Simulation summary

Compound & Space group & Case & observed & Functional & Remark & Result \\
\hline
Zr$_{3}$Mo$_{13}$ & Amm2 & - & - & PET-MAD-S 1.6 (machine-learned potential) & without LO-TO splitting & maximum zone-center phonon frequency (no LO-TO splitting) 255 cm-1 \\
ZrMo$_{3}$Se$_{2}$Te$_{6}$ & P3m1 & - & - & HSE06 & - & DOS within ~0.4 eV of E$_{F}$ 0.140 states/eV per atom \\
RbDyO$_{2}$ & R$\bar{3}$m & - & - & OFR2 & - & net magnetic moment μ 1.2 μ_B/atom \\
Y$_{3}$Au$_{2}$Cu$_{3}$ & P$\bar{6}$2m & - & - & PBEsol & - & DOS within ~0.2 eV of E$_{F}$ 0.786 states/eV per atom \\
Al$_{3}$B$_{2}$P$_{3}$As$_{2}$ & R3m & - & - & PET-MAD-S 1.6 (machine-learned potential) & - & average volume per atom 18 Å^3/atom \\
In$_{3}$Ga$_{3}$PSb$_{5}$ & Pmm2 & - & - & PET-MAD-S 1.6 (machine-learned potential) & doubtful: it relaxed to a cell whose proportions differ from the given one's by over 8% & formation enthalpy 0.0 eV/atom \\
wurtzite HgS & P63mc & - & HgS (phase not stated): Debye temperature 152 K (calorimetric, extrapolated to 0 K) & PBEsol & - & elastic-constant Debye temperature T$_{D}$ 141.5 K \\
GeC$_{2}$N$_{2}$Se$_{2}$ & P$\bar{1}$ & - & - & r²SCAN+rVV10 & - & m$_{e}$* 0.70 mₑ \\
V3Cr5 & P4/mmm & -1% biaxial strain in the (110) plane & - & r²SCAN & - & DOS within ~0.2 eV of E$_{F}$ 0.599 states/eV per atom; mean in-plane stress σ$_{∥}$ (positive = tensile) -3.763 GPa \\
Sr$_{3}$Ag$_{2}$Zn$_{2}$As$_{4}$ & P$\bar{3}$m1 & - & - & r²SCAN & - & formation enthalpy -0.9 eV/atom \\
LiAlSiGeO$_{6}$ & P2 & +1% biaxial strain in (010), no Poisson relaxation & - & HSE06 & - & calculated direct gap E$_{g}$,dir 6.354 eV; hole effective mass (harmonic mean over directions) 2.437 mₑ; energy difference ΔE with respect to the unstrained lattice 2.091 meV/atom; mean in-plane stress σ$_{∥}$ (positive = tensile) 2.729 GPa \\
Ga2PSb & P3m1 & P3m1 order with 25% unlike pairs & - & r²SCAN & - & average volume per atom 24 Å^3/atom \\
BeZn$_{2}$Te$_{3}$ & Cmc2$_{1}$ & - & - & PET-OMAD-S+D3(BJ) (machine-learned potential) & - & formation enthalpy -0.3 eV/atom \\
Zr6CuSn & Pm-3 & - & - & PBEsol+DMFT & - & largest paramagnetic-state d-shell local moment at long times 0.000 Bohr magnetons; largest unscreened (instantaneous) d-shell local moment 0.442 Bohr magnetons; effective mass enhancement 1.000 \\
Mn$_{4}$Co$_{3}$Ni & Amm2 & - & - & PBEsol & - & average volume per atom 10 Å^3/atom \\
Ag$_{4}$WO$_{5}$ & I4/m & +2% biaxial strain in (001), no Poisson relaxation & - & PBEsol & - & calculated energy gap 0.0 eV \\
EuMg$_{2}$Ge$_{2}$ & I4/mmm & - & - & HSE06 & doubtful: it includes the strain energy of another functional's geometry & formation enthalpy -0.5 eV/atom \\
C$_{20}$H$_{20}$S$_{2}$ & P$\bar{1}$ & - & volume 10.03 Å³/atom (300 K, diffraction) & PET-MAD-S 1.6+D3(BJ) (machine-learned potential) & - & average volume per atom 9 Å^3/atom \\
HfTa$_{2}$AlC$_{4}$ & P1 & P1-ordered, unlike-pair fraction 50% & - & r²SCAN & - & formation enthalpy -0.6 eV/atom \\
SrMgSi & Pnma & -1% uniaxial strain along [100] & - & PET-MAD-S 1.6 (machine-learned potential) & - & energy difference ΔE with respect to the unstrained lattice 0.743 meV/atom; uniaxial stress (+ tensile, − compressive) -0.931 GPa \\
AuBGeS$_{4}$ & I$\bar{4}$ & - & - & r²SCAN & - & bulk modulus B 64 GPa \\
BaSrTiS4 & P21/m & - & - & PBEsol & - & formation enthalpy -1.8 eV/atom \\
LiCuVF6 & P312 & - & - & OFR2 & doubtful: it includes the strain energy of another functional's geometry & formation enthalpy -2.5 eV/atom \\
In2GaAlN4 & Amm2 & +1% uniaxial strain along [100], other dimensions held & - & GFN1-xTB (tight binding) & - & energy difference ΔE with respect to the unstrained lattice 0.688 meV/atom; uniaxial stress (+ tensile, − compressive) 1.486 GPa \\
AlB$_{2}$ & P6/mmm & [11$\bar{2}$0]–[1$\bar{1}$00] shear strain: +2.4% & - & rMS-RPBEl & - & calculated energy gap 0.0 eV \\
MgHfNbC & P2/m & - & - & PBEsol & - & elastic-constant Debye temperature T$_{D}$ 347.2 K \\
YMn2B6 & Immm & - & - & BLYP & - & net magnetic moment μ 0.2 μ_B/atom \\
Ca$_{3}$MgZn$_{2}$N$_{2}$P$_{2}$ & Pm & - & - & DD-r²SCANH & - & E$_{onset}$ (α = 10 μm⁻¹) 3.004 eV; reflectivity at 589 nm 25.36 %; 589 nm refractive index 3.029; imaginary refractive index (589 nm) 0.015; 193 nm refractive index 1.810; imaginary refractive index (193 nm) 1.869 \\
hexagonal BaF$_{2}$ & - & under 8 GPa & BaF2 (Fm-3m) at ambient pressure: refractive index 1.46 (infrared window material) & PBEsol & - & E$_{onset}$ (α = 10 μm⁻¹) 7.222 eV; reflectivity at 589 nm 7.610 %; 589 nm refractive index 1.762; imaginary refractive index (589 nm) 0.000; 193 nm refractive index 2.034; imaginary refractive index (193 nm) 0.000 \\
Zn$_{2}$In$_{2}$GaGe & P1 & -1.6% (001) biaxial strain & - & r²SCAN & - & average volume per atom 19 Å^3/atom \\
Fe2CoPt2Ni & P4mm & - & - & PBEsol & without LO-TO splitting & maximum zone-center phonon frequency (no LO-TO splitting) 272 cm-1 \\
GaInPAs & Pmm2 & under 2 GPa & - & GLLB-SC & - & calculated direct gap E$_{g}$,dir 1.038 eV \\